Computed values

r2SCAN predicts that cubic Cu (space group Fm$\bar{3}$m) has an elastic stiffness constant C$_{44}$ of 89.92 GPa, a Poisson's ratio from the Hill-averaged bulk and shear moduli of 0.342, a speed of sound (longitudinal, polycrystalline) of 5.080 km s⁻¹, a transverse wave speed c$_{T}$ in a polycrystalline solid of 2.487 km s⁻¹ and a Debye temperature Θ$_{D}$ from the average sound velocity of 368.7 K. In experiments on it, the C44 is 75.4 GPa (fcc), the Poisson's ratio is 0.35 (298 K), the longitudinal speed of sound is 4759 m/s (annealed), the transverse speed of sound is 2325 m/s, or 2.325 km/s (293 K) and the Debye temperature is 310 K (fcc, 298 K). r2SCAN predicts that CdCN2 (space group R-3m) has an elastic stiffness constant C$_{44}$ of 10.15 GPa, a Poisson's ratio from the Hill-averaged bulk and shear moduli of 0.390, a speed of sound (longitudinal, polycrystalline) of 5.241 km s⁻¹, a transverse wave speed c$_{T}$ in a polycrystalline solid of 2.224 km s⁻¹ and a Debye temperature Θ$_{D}$ from the average sound velocity of 315.8 K. MACE-MPA-0 (machine-learned potential) gives hexagonal NbNiSi (space group P$\bar{6}$2m) an elastic stiffness constant C$_{44}$ of 149.7 GPa, a Poisson's ratio from the Hill-averaged bulk and shear moduli of 0.305, a speed of sound (longitudinal, polycrystalline) of 6.781 km s⁻¹, a transverse wave speed c$_{T}$ in a polycrystalline solid of 3.593 km s⁻¹ and a Debye temperature Θ$_{D}$ from the average sound velocity of 500.3 K. LDA gives cubic IrCu (space group Pm$\bar{3}$m) an elastic stiffness constant C$_{44}$ of 161.9 GPa and a Poisson's ratio from the Hill-averaged bulk and shear moduli of 0.399. PET-MAD-S 1.6 (machine-learned potential) gives Na2SrSbH (space group P4/mmm) an elastic stiffness constant C$_{44}$ of 22.26 GPa, a Poisson's ratio from the Hill-averaged bulk and shear moduli of 0.156, a speed of sound (longitudinal, polycrystalline) of 4.259 km s⁻¹, a transverse wave speed c$_{T}$ in a polycrystalline solid of 2.718 km s⁻¹ and a Debye temperature Θ$_{D}$ from the average sound velocity of 310.1 K. Stillinger-Weber (force field) gives rhombohedral ordered Cd$_{0.6}$Hg$_{0.4}$Te (space group R3m) an elastic stiffness constant C$_{44}$ of 15.91 GPa, a Poisson's ratio from the Hill-averaged bulk and shear moduli of 0.318, a speed of sound (longitudinal, polycrystalline) of 3.127 km s⁻¹, a transverse wave speed c$_{T}$ in a polycrystalline solid of 1.615 km s⁻¹ and a Debye temperature Θ$_{D}$ from the average sound velocity of 166.4 K. SevenNet-l3i5 (machine-learned potential) predicts that hexagonal Ni$_{3}$InSn$_{2}$ (space group P6/mmm) has an elastic stiffness constant C$_{44}$ of 33.54 GPa, a Poisson's ratio from the Hill-averaged bulk and shear moduli of 0.356, a speed of sound (longitudinal, polycrystalline) of 4.339 km s⁻¹, a transverse wave speed c$_{T}$ in a polycrystalline solid of 2.049 km s⁻¹ and a Debye temperature Θ$_{D}$ from the average sound velocity of 264.1 K. r2SCAN predicts that MoMn2Si (space group Fm-3m) has an elastic stiffness constant C$_{44}$ of 141.8 GPa, a Poisson's ratio from the Hill-averaged bulk and shear moduli of 0.287, a speed of sound (longitudinal, polycrystalline) of 7.601 km s⁻¹, a transverse wave speed c$_{T}$ in a polycrystalline solid of 4.154 km s⁻¹ and a Debye temperature Θ$_{D}$ from the average sound velocity of 604.9 K. PET-OMAD-S (machine-learned potential) gives Ti2TaBi (space group P4/mmm) an elastic stiffness constant C$_{44}$ of 51.97 GPa, a Poisson's ratio from the Hill-averaged bulk and shear moduli of 0.343, a speed of sound (longitudinal, polycrystalline) of 3.910 km s⁻¹, a transverse wave speed c$_{T}$ in a polycrystalline solid of 1.910 km s⁻¹ and a Debye temperature Θ$_{D}$ from the average sound velocity of 241.2 K. PET-MAD-S 1.6 (machine-learned potential) predicts that Zr5RuAl4 (space group P4/mmm) has an elastic stiffness constant C$_{44}$ of 75.59 GPa, a Poisson's ratio from the Hill-averaged bulk and shear moduli of 0.286, a speed of sound (longitudinal, polycrystalline) of 5.567 km s⁻¹, a transverse wave speed c$_{T}$ in a polycrystalline solid of 3.050 km s⁻¹ and a Debye temperature Θ$_{D}$ from the average sound velocity of 379.9 K. EAM (force field) predicts that Ti2WPd (space group P4/mmm) has an elastic stiffness constant C$_{44}$ of 102.2 GPa, a Poisson's ratio from the Hill-averaged bulk and shear moduli of 0.355, a speed of sound (longitudinal, polycrystalline) of 5.285 km s⁻¹, a transverse wave speed c$_{T}$ in a polycrystalline solid of 2.505 km s⁻¹ and a Debye temperature Θ$_{D}$ from the average sound velocity of 327.9 K. PET-MAD-S 1.6 (machine-learned potential) predicts that trigonal ScTlGeI$_{6}$ (space group P312) has an elastic stiffness constant C$_{44}$ of 6.15 GPa, a Poisson's ratio from the Hill-averaged bulk and shear moduli of 0.306, a speed of sound (longitudinal, polycrystalline) of 1.968 km s⁻¹, a transverse wave speed c$_{T}$ in a polycrystalline solid of 1.041 km s⁻¹ and a Debye temperature Θ$_{D}$ from the average sound velocity of 99.08 K. SevenNet-0 (machine-learned potential) predicts that Sc3Zn2Ga (space group P4/mmm) has an elastic stiffness constant C$_{44}$ of 19.05 GPa, a Poisson's ratio from the Hill-averaged bulk and shear moduli of 0.416, a speed of sound (longitudinal, polycrystalline) of 4.318 km s⁻¹, a transverse wave speed c$_{T}$ in a polycrystalline solid of 1.635 km s⁻¹ and a Debye temperature Θ$_{D}$ from the average sound velocity of 206.9 K. PET-OMAD-S (machine-learned potential) predicts that tetragonal In$_{2}$Al$_{2}$PSb$_{3}$ (space group P$\bar{4}$m2) has an elastic stiffness constant C$_{44}$ of 33.96 GPa, a Poisson's ratio from the Hill-averaged bulk and shear moduli of 0.277, an empirically estimated Vickers hardness of 3.940 GPa, a speed of sound (longitudinal, polycrystalline) of 4.196 km s⁻¹, a transverse wave speed c$_{T}$ in a polycrystalline solid of 2.331 km s⁻¹ and a Debye temperature Θ$_{D}$ from the average sound velocity of 250.5 K. MACE-MPA-0 (machine-learned potential) gives SrGa5 (space group P6/mmm) an elastic stiffness constant C$_{44}$ of 4.91 GPa, a Poisson's ratio from the Hill-averaged bulk and shear moduli of 0.378, a speed of sound (longitudinal, polycrystalline) of 3.077 km s⁻¹, a transverse wave speed c$_{T}$ in a polycrystalline solid of 1.362 km s⁻¹ and a Debye temperature Θ$_{D}$ from the average sound velocity of 163.7 K. PET-OMat-S (machine-learned potential) predicts that tetragonal Cu$_{5}$AgSi (space group P4/mmm) has an elastic stiffness constant C$_{44}$ of 40.47 GPa, a Poisson's ratio from the Hill-averaged bulk and shear moduli of 0.402, a speed of sound (longitudinal, polycrystalline) of 4.458 km s⁻¹, a transverse wave speed c$_{T}$ in a polycrystalline solid of 1.802 km s⁻¹ and a Debye temperature Θ$_{D}$ from the average sound velocity of 254.2 K. MACE-MPA-0 (machine-learned potential) gives tetragonal AgBO$_{2}$ (space group I$\bar{4}$2d) an elastic stiffness constant C$_{44}$ of 83.67 GPa, a Poisson's ratio from the Hill-averaged bulk and shear moduli of 0.314, a speed of sound (longitudinal, polycrystalline) of 6.510 km s⁻¹, a transverse wave speed c$_{T}$ in a polycrystalline solid of 3.391 km s⁻¹ and a Debye temperature Θ$_{D}$ from the average sound velocity of 532.7 K. PET-OMat-S+D3(BJ) (machine-learned potential) gives rhombohedral ordered Ga$_{0.4}$Al$_{0.6}$N (space group R3m) an elastic stiffness constant C$_{44}$ of 103.4 GPa, a Poisson's ratio from the Hill-averaged bulk and shear moduli of 0.241, an empirically estimated Vickers hardness of 17.92 GPa, a speed of sound (longitudinal, polycrystalline) of 8.855 km s⁻¹, a transverse wave speed c$_{T}$ in a polycrystalline solid of 5.169 km s⁻¹ and a Debye temperature Θ$_{D}$ from the average sound velocity of 770.8 K. MACE-MPA-0 (machine-learned potential) gives hexagonal Ca$_{3}$Al$_{4}$Sn$_{2}$ (space group P$\bar{6}$2m) an elastic stiffness constant C$_{44}$ of 27.28 GPa, a Poisson's ratio from the Hill-averaged bulk and shear moduli of 0.292, a speed of sound (longitudinal, polycrystalline) of 4.600 km s⁻¹, a transverse wave speed c$_{T}$ in a polycrystalline solid of 2.494 km s⁻¹ and a Debye temperature Θ$_{D}$ from the average sound velocity of 287.4 K. optB88-vdW gives cubic CaPbScIn (space group F$\bar{4}$3m) an elastic stiffness constant C$_{44}$ of 21.91 GPa and a Poisson's ratio from the Hill-averaged bulk and shear moduli of 0.394. PBEsol predicts that chalcopyrite BeSiP$_{2}$ has an elastic stiffness constant C$_{44}$ of 85.89 GPa, a Γ-point frequency of the computational cell's topmost phonon branch of 605.8 1/cm, a Poisson's ratio from the Hill-averaged bulk and shear moduli of 0.210, a speed of sound (longitudinal, polycrystalline) of 8.776 km s⁻¹, a transverse wave speed c$_{T}$ in a polycrystalline solid of 5.317 km s⁻¹ and a Debye temperature Θ$_{D}$ from the average sound velocity of 687.2 K. EAM (force field) gives rhombohedral Mg$_{2}$NiAu$_{3}$ (space group R$\bar{3}$m) an elastic stiffness constant C$_{44}$ of 32.06 GPa, a Poisson's ratio from the Hill-averaged bulk and shear moduli of 0.357, a speed of sound (longitudinal, polycrystalline) of 3.819 km s⁻¹, a transverse wave speed c$_{T}$ in a polycrystalline solid of 1.800 km s⁻¹ and a Debye temperature Θ$_{D}$ from the average sound velocity of 231.5 K. PET-OMat-S (machine-learned potential) predicts that In2Ga4P3Bi3 (space group P3m1) has an elastic stiffness constant C$_{44}$ of 17.86 GPa, a Poisson's ratio from the Hill-averaged bulk and shear moduli of 0.310, a speed of sound (longitudinal, polycrystalline) of 3.399 km s⁻¹, a transverse wave speed c$_{T}$ in a polycrystalline solid of 1.783 km s⁻¹ and a Debye temperature Θ$_{D}$ from the average sound velocity of 193.6 K. MACE-MPA-0 (machine-learned potential) gives tetragonal Pt$_{8}$Pd$_{2}$ZnHg (space group I4/mmm) an elastic stiffness constant C$_{44}$ of 66.23 GPa, a Poisson's ratio from the Hill-averaged bulk and shear moduli of 0.377, a speed of sound (longitudinal, polycrystalline) of 3.932 km s⁻¹, a transverse wave speed c$_{T}$ in a polycrystalline solid of 1.749 km s⁻¹ and a Debye temperature Θ$_{D}$ from the average sound velocity of 234.2 K. PET-OMAD-S (machine-learned potential) gives hexagonal Rh$_{2}$Ge (space group P$\bar{6}$2m) an elastic stiffness constant C$_{44}$ of 85.97 GPa, a Poisson's ratio from the Hill-averaged bulk and shear moduli of 0.376, a speed of sound (longitudinal, polycrystalline) of 5.217 km s⁻¹, a transverse wave speed c$_{T}$ in a polycrystalline solid of 2.328 km s⁻¹ and a Debye temperature Θ$_{D}$ from the average sound velocity of 324.0 K. SevenNet-l3i5 (machine-learned potential) gives hexagonal YScNi$_{4}$Ga$_{2}$ (space group P$\bar{6}$m2) an elastic stiffness constant C$_{44}$ of 36.47 GPa, a Poisson's ratio from the Hill-averaged bulk and shear moduli of 0.350, a speed of sound (longitudinal, polycrystalline) of 5.029 km s⁻¹, a transverse wave speed c$_{T}$ in a polycrystalline solid of 2.413 km s⁻¹ and a Debye temperature Θ$_{D}$ from the average sound velocity of 323.9 K. MACE-MPA-0 (machine-learned potential) predicts that trigonal Hf$_{6}$N$_{2}$O (space group P$\bar{3}$1m) has an elastic stiffness constant C$_{44}$ of 91.04 GPa, a Poisson's ratio from the Hill-averaged bulk and shear moduli of 0.293, a speed of sound (longitudinal, polycrystalline) of 5.001 km s⁻¹, a transverse wave speed c$_{T}$ in a polycrystalline solid of 2.708 km s⁻¹ and a Debye temperature Θ$_{D}$ from the average sound velocity of 361.7 K. PET-OMat-S+D3(BJ) (machine-learned potential) gives rhombohedral Al$_{2}$PbBr$_{6}$ (space group R3) an elastic stiffness constant C$_{44}$ of 2.44 GPa and a Poisson's ratio from the Hill-averaged bulk and shear moduli of 0.304. PET-OMat-S (machine-learned potential) predicts that rhombohedral MgCd$_{4}$S$_{2}$Se$_{3}$ (space group R3m) has an elastic stiffness constant C$_{44}$ of 14.23 GPa, a Poisson's ratio from the Hill-averaged bulk and shear moduli of 0.347, a speed of sound (longitudinal, polycrystalline) of 3.865 km s⁻¹, a transverse wave speed c$_{T}$ in a polycrystalline solid of 1.869 km s⁻¹ and a Debye temperature Θ$_{D}$ from the average sound velocity of 206.7 K. SevenNet-0 (machine-learned potential) predicts that trigonal Ti$_{5}$VCN$_{5}$ (space group P3m1) has an elastic stiffness constant C$_{44}$ of 143.8 GPa, a Poisson's ratio from the Hill-averaged bulk and shear moduli of 0.300, a speed of sound (longitudinal, polycrystalline) of 8.904 km s⁻¹, a transverse wave speed c$_{T}$ in a polycrystalline solid of 4.755 km s⁻¹ and a Debye temperature Θ$_{D}$ from the average sound velocity of 742.8 K. SevenNet-0 (machine-learned potential) predicts that tetragonal SrLa$_{2}$S$_{2}$H$_{4}$ (space group I4/mmm) has an elastic stiffness constant C$_{44}$ of 34.26 GPa, a Poisson's ratio from the Hill-averaged bulk and shear moduli of 0.279, a speed of sound (longitudinal, polycrystalline) of 4.902 km s⁻¹, a transverse wave speed c$_{T}$ in a polycrystalline solid of 2.716 km s⁻¹ and a Debye temperature Θ$_{D}$ from the average sound velocity of 346.5 K. PBEsol predicts that Ag2HgSnSe4 (space group I-42m) has an elastic stiffness constant C$_{44}$ of 19.97 GPa, a Γ-point frequency of the computational cell's topmost phonon branch of 220.0 1/cm, a Poisson's ratio from the Hill-averaged bulk and shear moduli of 0.385, a speed of sound (longitudinal, polycrystalline) of 3.325 km s⁻¹, a transverse wave speed c$_{T}$ in a polycrystalline solid of 1.440 km s⁻¹ and a Debye temperature Θ$_{D}$ from the average sound velocity of 160.8 K.